{"compound": "Ca1 O4 W1", "space_group": "P2/c", "method": "r2SCAN", "volume per atom [Å³/atom]": 12.7, "experiment": "Ca1 O4 W1 (I41/a): volume 13.02 Å³/atom (298 K, diffraction)"}
{"compound": "HfNb5Mo4", "space_group": "R-3m", "method": "r2SCAN", "volume per atom [Å³/atom]": 17.2}
{"compound": "Ca3 S5 Sc2", "space_group": "C2/m", "method": "r²SCAN+rVV10", "volume per atom [Å³/atom]": 20.3}
{"compound": "O12 Si3 W2", "space_group": "R-3c", "method": "r²SCAN0", "volume per atom [Å³/atom]": 14.1}
{"compound": "K2 Pd1 Pt3 S6", "space_group": "R-3m", "method": "optB86b-vdW", "volume per atom [Å³/atom]": 22.6}
{"compound": "Be1 Cs8 O16 Ti4 Zn3", "space_group": "P1", "method": "r2SCAN", "volume per atom [Å³/atom]": 18.3}
{"compound": "Cr3 O12 Y2", "space_group": "C222", "method": "r2SCAN", "volume per atom [Å³/atom]": 16.6}
{"compound": "Au2 Mg1 O4", "space_group": "I4_1/a", "method": "HSE06", "volume per atom [Å³/atom]": 11.9}
{"compound": "Cs1 F3", "space_group": "R-3m", "method": "r2SCAN", "volume per atom [Å³/atom]": 19.3}
{"compound": "Ir2 Si2 Ta1 V1", "space_group": "P-4m2", "method": "r2SCAN", "volume per atom [Å³/atom]": 16.4}
{"compound": "Br1 N1 Ti1", "space_group": "P4/nmm", "method": "r2SCAN", "volume per atom [Å³/atom]": 21.6, "experiment": "Br1 N1 Ti1 (Pmmn): volume 18.26 Å³/atom (diffraction)"}
{"compound": "Co4 Mn19 Se14", "space_group": "P-4m2", "method": "r2SCAN", "volume per atom [Å³/atom]": 21.5}
{"compound": "GaGe2", "space_group": "Pmma", "method": "r2SCAN", "volume per atom [Å³/atom]": 21.5}
{"compound": "Sc2H2S", "space_group": "P-3m1", "method": "r2SCAN", "volume per atom [Å³/atom]": 12.5}
{"compound": "Ca2 Ga8 Ni9", "space_group": "R-3m", "method": "r2SCAN", "volume per atom [Å³/atom]": 13.8}
{"compound": "AlH2SBr3", "space_group": "Pmn21", "method": "r²SCAN+rVV10", "volume per atom [Å³/atom]": 24.2}